HSE run on BaSi2 (P6/mmm) (remark: doubtful: it includes the strain energy of another functional's geometry) finished: E_form = -0.33 eV atom⁻¹; vs measured: BaSi2 (Pnma): formation enthalpy = -140 kJ/mol, or -0.484 eV/atom (powder, Knudsen effusion vapour pressures)
optB88-vdW run on Co2AgCu2In (P-6m2) (remark: doubtful: it includes the strain energy of another functional's geometry) finished: E_form = 0.37 eV atom⁻¹
r²SCAN run on CoAgAl5 (R3m), in the unit cell of CoCuAl5 finished: total magnetic moment per atom = 0.12 μ_B/atom
PET-OMat-S (machine-learned potential) run on AuZn2 (Immm) (remark: doubtful) finished: volume per atom = 15.9 Å3/atom
TM run on CuInHf2O6 (R3) finished: electron band mass = 0.45 m_0
rVV10 run on AlGaTe2 (Cm), (001) biaxial strain, ε = +3% finished: volume per atom = 33.2 Å3/atom
GGA-PBEsol run on FeBiO3 (Pm-3m) (remark: not the ground state) finished: volume per atom = 11.6 Å3/atom; vs measured: FeBiO3 (R3c): volume = 12.48 Å³/atom (diffraction)
MACE-MPA-0 (machine-learned potential) run on RhNiAgIr3 (Amm2) finished: E_form = 0.37 eV atom⁻¹
r²SCAN+SOC run on Ca2ZnSn (Fm-3m) finished: volume per atom = 26.7 Å3/atom
LAK run on TaAu8 (I4/mmm) finished: DOS near E_F (about ±0.2 eV) = 0.369 states/eV per atom
PET-MAD-S 1.6 (machine-learned potential) run on Li4SrAs2 (R-3m) finished: volume per atom = 19.2 Å3/atom
PET-OMat-S (machine-learned potential) run on RbGdTe2 (R-3m) finished: G_VRH = 15.27 GPa, E_Hill = 38.29 GPa, elastic stiffness constant C11 = 48.50 GPa, elastic stiffness constant C12 = 13.77 GPa, elastic stiffness constant C13 = 16.22 GPa, elastic stiffness constant C33 = 43.81 GPa